ordered Mg$_{0.4}$Zn$_{0.6}$O (Cm, No. 8) | GGA-PBE | mean electron mass 0.26 electron masses
GaAlAsSb (R3m) | GGA-PBE (remark: doubtful: it includes the strain energy of another functional's geometry) | energy of formation -0.25 eV per atom
Ba$_{10}$As$_5$ClBr$_4$ (R$\bar{3}$m, No. 166) | GGA-PBE | volume 40.1 Å³ per atom
Hf$_2$Zr$_4$C$_3$N$_3$ (C2/m, No. 12), (100)-plane biaxial strain: -1.2% | GGA-PBE | density of states within about 0.4 eV of the Fermi level 0.247 states/eV per atom | energy relative to the unstrained cell 6.188 meV/atom | mean in-plane stress, positive in tension -6.605 GPa
Sr2RuSnO6 (C2/m), under biaxial strain of +2% in the (100) plane, other dimensions fixed | LDA | net moment 0.20 μB per atom
NbW$_2$Mo (P2/m, No. 10), (001)-plane biaxial strain: +2% | GGA-PBE | density of states within about 0.2 eV of the Fermi level 0.434 states/eV per atom | mean Fermi velocity 7.451 10⁵ m/s | energy relative to the unstrained cell 16.61 meV/atom | mean in-plane stress, positive in tension 7.972 GPa
Pd$_2$Ag$_7$Cu$_3$Sn$_4$ (Pm, No. 6), -1.2% uniaxial deformation along [001] | PET-OMat-S (machine-learned potential) | energy relative to the unstrained cell 0.416 meV/atom | uniaxial stress, positive in tension -0.624 GPa
TmMn$_2$Al$_{10}$ (Cmcm, No. 63) | GGA-PBE | volume 15.9 Å³ per atom
NaLiLa$_2$Sn$_4$O$_{12}$ (Pm, No. 6) | GGA-PBEsol | volume 12.8 Å³ per atom
ordered In$_{0.5}$Ga$_{0.5}$N (Pmc2$_1$, No. 26), +0.75% uniaxial deformation along [010] | PET-MAD-S 1.6 (machine-learned potential) | energy relative to the unstrained cell 0.506 meV/atom | uniaxial stress, positive in tension 1.633 GPa
anatase-type ZrO$_2$ | HSE06@PBE | theoretical smallest direct gap 6.125 eV [measured: ZrO2 (monoclinic, P21/c): smallest direct gap = 5.3 eV (electron energy loss spectroscopy)]
hexagonal BaVSe$_3$, (0001)-plane biaxial strain: -1% | GGA-PBE | strain normal to the (0001) plane 0.743 %
Sc$_5$InN$_6$ (C2/m, No. 12) | GGA-PBE | shortest distance from N to its first shell of neighbours 2.217 Å | longest distance from N to its first shell of neighbours 2.345 Å
Mn3Co2Ni7 (P2/m), -0.8% biaxial strain in the (001) plane | MEAM (force field) | energy relative to the unstrained cell 1.365 meV/atom | mean in-plane stress, positive in tension -2.447 GPa
Cd$_6$HgTe$_7$ (R3m, No. 160), -3% uniaxial deformation along [0001] | Stillinger-Weber (force field) | energy relative to the unstrained cell 5.529 meV/atom | uniaxial stress, positive in tension -1.716 GPa
Pt$_3$NiGeSi$_3$ (Pm, No. 6), +1% uniaxial deformation along [001] | r²SCAN | longest distance from Ge to its first shell of neighbours 2.662 Å | mean transverse strain -0.322 %
MnCoAs$_4$ (P2/m, No. 10), (001)-plane biaxial strain: +1% | SevenNet-0 (machine-learned potential) | energy relative to the unstrained cell 1.452 meV/atom | mean in-plane stress, positive in tension 1.465 GPa
WSeS (P$\bar{6}$m2, No. 187), (0001)-plane biaxial strain: -2.4% | PBE+D3(BJ) | hole mass (harmonic mean over directions) 1.036 m_e | energy relative to the unstrained cell 18.81 meV/atom | mean in-plane stress, positive in tension -6.990 GPa
TiF$_2$Cl$_2$ (Cmmm, No. 65), (010)-plane biaxial strain: +1% | CHGNet 0.3.0+D3(BJ) (machine-learned potential) | volume 23.5 Å³ per atom
LiScF$_4$ (R$\bar{3}$m, No. 166) | GGA-PBEsol (remark: doubtful) | hole mass (harmonic mean over directions) 2.425 m_e
GaAlCO (P3m1, No. 156) | MACE-MPA-0 (machine-learned potential) (remark: doubtful: it relaxed to a cell whose proportions differ from the given one's by over 8%) | energy of formation -0.93 eV per atom
Cu$_2$TaNbS$_6$ (Pmc2$_1$, No. 26), +0.8% uniaxial deformation along [010] | GGA-PBE | volume 20.4 Å³ per atom
InN (F-43m) | HSEsol | theoretical smallest direct gap 0.481 eV [measured: band gap = 0.61 eV (zincblende, direct)]
La$_2$YLuO$_6$ (P3m1, No. 156) | SevenNet-l3i5 (machine-learned potential) (remark: without LO-TO splitting) | top optical phonon 547 cm⁻¹
B2 MnPd | RPBE (remark: not the ground state) | net moment 2.23 μB per atom
cubic perovskite PbSnO3 (Pm-3m), at 9 GPa | r²SCAN | theoretical smallest direct gap 3.505 eV [measured: PbSnO3 (Fd-3m) at ambient pressure: band gap = 2.8 eV (powder, UV-vis diffuse reflectance)]
W3MoO12 (I4mm), +1.6% uniaxial strain along [001] | HSE06@PBE | theoretical smallest direct gap 1.988 eV
NiTlSbO$_4$ (R$\bar{3}$, No. 148) | PBE+U | lattice constant a 5.249 Å | lattice constant c 30.64 Å
Ta3AlC2 (P63/mmc), +3.6% biaxial strain in the (0001) plane, other dimensions held | GGA-PBEsol | density of states within about 0.4 eV of the Fermi level 0.310 states/eV per atom | energy relative to the unstrained cell 55.59 meV/atom | mean in-plane stress, positive in tension 17.07 GPa
Na3Zr3In2C2 (P-4m2) | MACE-MPA-0 (machine-learned potential) | lowest optical phonon at the zone centre (negative if imaginary) -125.1 cm⁻¹
ordered Rb$_{0.8}$Li$_{0.2}$F (R$\bar{3}$m, No. 166) | GGA-PBEsol | energy of formation -2.62 eV per atom
Mg$_2$TlAlCl$_8$ (Cmmm, No. 65) | HSE06@PBE | theoretical band gap 4.35 eV